DFT results

[MACE-MPA-0 (machine-learned potential)] LaAu2CdGa2 (space group P-3m1), +3% uniaxial strain along [0001]: volume = 21.9 Å³/atom
[vdW-DF3-opt1] Rh2Mg2Sn (space group P-3m1): volume = 18.3 Å³/atom
[PET-OMat-S (machine-learned potential)] TiMoTaC3 (space group P3m1), at 16 GPa: volume = 10.1 Å³/atom
[rVV10] C5H4N2O3S2 (space group P-1), at 2 GPa (remark: doubtful: the cell isn't fully relaxed): volume = 10.1 Å³/atom [experiment: C5H4N2O3S2 (P-1) at ambient pressure: volume 11.38 Å³/atom (293 K, diffraction)]
[SevenNet-l3i5 (machine-learned potential)] Mn5Fe2Co3 (space group P4/mmm), +1% biaxial strain in the (100) plane: volume = 10.5 Å³/atom
[LDA] Sc2Se2Te (space group Immm), -0.5% biaxial strain in the (001) plane: volume = 24.9 Å³/atom
[SCAN+rVV10] Hf2CN4 (space group P-3m1), +2% biaxial strain in the (0001) plane: volume = 12.3 Å³/atom
[PET-OMat-S+D3(BJ) (machine-learned potential)] YHfNO2 (space group I212121), at 5 GPa: volume = 12.7 Å³/atom